Simulation summary

| Crystal | Symmetry | experiment | Theory | Remark | Result |
|---|---|---|---|---|---|
| Hg3Al2Cl8 | P-1, no. 2 | - | r2SCAN+D4 | - | density 4.07 g/cm³; energy above competing phases 16 meV/atom |
| EuCdBi2 | I4/mmm, no. 139 | - | r²SCAN | - | volume 30 Å³/atom |
| K2FeO3 | Cmcm, no. 63 | - | r2SCAN+U | - | density 2.81 g/cm³; energy above competing phases 63 meV/atom |
| FeRuO4 | I41md | - | r²SCAN | - | largest atomic moment 3.62 μB; magnetisation 0.00 T |
| LaPd2Ga2 | P4/nmm, no. 129 | - | r²SCAN | - | volume 20 Å³/atom |
| NaMn3O6 | P1 | - | r²SCAN | the magnetic order is undecided | lead of parallel spins over the best other order -33 meV per magnetic atom |
| hexagonal LiIO3 | - | volume 13.44 Å³/atom (diffraction) | r2SCAN+rVV10 | - | volume 13 Å³/atom |
| FeSbOF6 | C2, no. 5 | - | r2SCAN+U | - | largest atomic moment 4.07 μB; magnetisation 0.00 T; lead of parallel spins over the best other order -1.9 meV per magnetic atom |